DFT results

When the magnesium mercury sulfide MgHgS2 [R3m] is calculated with DFT (r2SCAN) (remark: doubtful: it includes the strain energy of another functional's geometry), the ΔEf is -0.91 eV/atom.

We ran MACE-MPA-0 (machine-learned potential) on Sn2SiGeO8 [Pmmm] and found that its ΔEf is -1.95 eV/atom.

When Ti3W2VN6 [Amm2] is calculated with rev-vdW-DF2, the ΔEf is -1.35 eV/atom.

We ran DFT (LDA) on InB3P4 [Amm2] (remark: doubtful: it includes the strain energy of another functional's geometry) and found that its ΔEf is 0.49 eV/atom.

We ran DFT (r2SCAN) on ScTaCdAs [Pmmn] and found that its ΔEf is -0.25 eV/atom.

When MgCd2S2Se [P3m1] is calculated with MS2 (remark: doubtful: it includes the strain energy of another functional's geometry), the ΔEf is -0.92 eV/atom.

When Cu3Pd3Sb2 [I-4m2] is calculated with DFT-PBE (remark: doubtful: it includes the strain energy of another functional's geometry), the ΔEf is -0.13 eV/atom.

We ran DFT-PBE on CsCl-type AuCd and found that its ΔEf is -0.17 eV/atom. In the lab, AuCd (Pm-3m) shows a formation enthalpy of -37.8 kJ/mol.

We ran PET-OMat-S (machine-learned potential) on intermetallic MnPtNi6 [Pmm2] and found that its ΔEf is -0.07 eV/atom.

We ran DFT-PBE on the magnesium manganese iridium boride Mg2MnIr5B2 [P4/mbm] and found that its ΔEf is -0.43 eV/atom.

When the cesium rubidium indium chloride CsRbIn2Cl6 [F-43m] is calculated with PET-OMat-S (machine-learned potential), the ΔEf is -1.61 eV/atom.

We ran DFT-PBEsol on the platinum cobalt selenide PtCoSe2 [R-3m] and found that its ΔEf is 0.06 eV/atom.

When intermetallic Au3In2Sn [C2/m] is calculated with PET-OMat-S (machine-learned potential), the ΔEf is -0.12 eV/atom.

When Cd3Hg2S2Se3 [R3m] is calculated with DFT-PBEsol, the ΔEf is -0.41 eV/atom.

When the strontium calcium selenide Sr3CaSe4 [Cmmm] is calculated with DFT-PBEsol (remark: doubtful: it includes the strain energy of another functional's geometry), the ΔEf is -2.05 eV/atom.

When CrCoAs [P-62m] is calculated with DFT (LDA) (remark: not the ground state; doubtful: it includes the strain energy of another functional's geometry), the ΔEf is -0.08 eV/atom.

We ran DFT-PBE on the yttrium scandium indium arsenide Y2Sc3InAs6 [Cm] and found that its ΔEf is -1.13 eV/atom.

When NiAgPBr [R3m] is calculated with DFT-PBE (remark: doubtful: it includes the strain energy of another functional's geometry), the ΔEf is -0.06 eV/atom.

We ran DFT-PBE on Ag6GaAlF12 [R-3m] (remark: doubtful: it includes the strain energy of another functional's geometry) and found that its ΔEf is -1.73 eV/atom.

When the cadmium copper sulfide CdCuS2 [P3m1] is calculated with PET-OMat-S (machine-learned potential), the ΔEf is -0.32 eV/atom.

When RbRu2O6 [Fd-3m] is calculated with DFT-PBEsol (remark: doubtful), the ΔEf is -1.19 eV/atom.

When the aluminum hafnium titanium oxide Al4HfTiO10 [Amm2] is calculated with MACE-MPA-0+D3(BJ) (machine-learned potential), the ΔEf is -3.30 eV/atom.

We ran DFT-PBE on Hg2SeTe [P2] (remark: doubtful: it includes the strain energy of another functional's geometry) and found that its ΔEf is -0.15 eV/atom.

When intermetallic SmV6In2Ga4 [Immm] is calculated with DFT-PBE, the ΔEf is -0.11 eV/atom.